Calculated properties

1. tetragonal ZrHf$_{3}$C$_{4}$ [P4/mmm]: PET-MAD-S 1.6 (machine-learned potential) cell volume per atom 12.7 A^3/atom
2. trigonal Ga$_{3}$In$_{9}$Se$_{6}$TeS$_{5}$ [P31m], -3% biaxial strain in the (0001) plane: PBE+D3(BJ) out-of-plane strain normal to (0001) 1.733 %
3. TiNb2MoCo8 [P-4m2], +2% biaxial strain in the (100) plane, other dimensions held: PET-OMat-S (machine-learned potential) E(ε) − E(0) 13.65 meV per atom, avg. in-plane stress (+ = tension) 8.230 GPa
4. Sn3Si [P-4m2]: PBEsol cell volume per atom 30.7 A^3/atom
5. InAlP2 [P3m1], on the lattice of InAlAs2: PET-MAD-S 1.6 (machine-learned potential) C$_{44}$ 31.13 GPa, Poisson's ratio (Voigt–Reuss–Hill average) 0.201, isotropic aggregate V$_{P}$ 5.403 km/s, transverse sound velocity v$_{t}$ of the polycrystalline aggregate 3.305 km/s, Debye temperature (elastic) 368.6 K
6. monoclinic FeRuBi$_{2}$O$_{6}$ [C2/m], at 3 GPa: HSE06 calculated band gap 0.00 eV
7. Hf2S [P63/mmc], +1.5% biaxial strain in the (11-20) plane: PET-MAD-S 1.6 (machine-learned potential) cell volume per atom 19.8 A^3/atom
8. Li$_{4}$OI$_{2}$, freestanding sheet: MS2 calculated band gap 4.97 eV
9. rhombohedral bismuth iron oxide [R3m]: PBEsol theoretical density 8.889 g/cc, mean nearest-neighbor separation 1.988 Å, lattice constant a 5.426 Å, c-axis length 6.874 Å, ⟨d$_{NN}$⟩ (Fe site, 6-fold coordination) 1.945 Å; vs lab value: BiFeO3 (rhombohedral R3c): density 8.33 g/cm³ (powder, X-ray density, XRD Rietveld)
10. Sr2HfTiO6 [P4/mmm], at 3 GPa: PBEsol (remark: doubtful) electron band mass 0.63 m_e
11. cubic tantalum(IV) oxide [Pa-3], on the lattice of RuO2: MACE-MPA-0 (machine-learned potential) compression modulus 427 GPa
12. BaFe2C2O7 [Cmcm]: PBE+U E$_{f}$ -1.93 eV per atom
13. zinc-blende copper monobromide: PBE reciprocal of the direction-averaged inverse hole effective mass 0.418 m_e; vs lab value: hole mass 1.4 m_e (from emission band temperature shift, exciton-electron collision emission)
14. rhombohedral GaIn$_{3}$O$_{6}$ [R3], -1.5% biaxial strain in the (0001) plane: PBEsol E(ε) − E(0) 6.264 meV per atom, avg. in-plane stress (+ = tension) -5.337 GPa
15. body-centered cubic columbium, at 12 GPa: r2SCAN cell volume per atom 16.9 A^3/atom; vs lab value: Nb (Im-3m) at ambient pressure: volume 18.56 Å³/atom (diffraction)
16. trigonal CuGeSb$_{2}$S$_{5}$ [P3m1]: rev-vdW-DF2 theoretical density 4.815 g/cc, mean nearest-neighbor separation 2.614 Å, lattice constant a 3.795 Å, c-axis length 14.93 Å, mean first-shell distance ⟨R⟩ for the S site 2.677 Å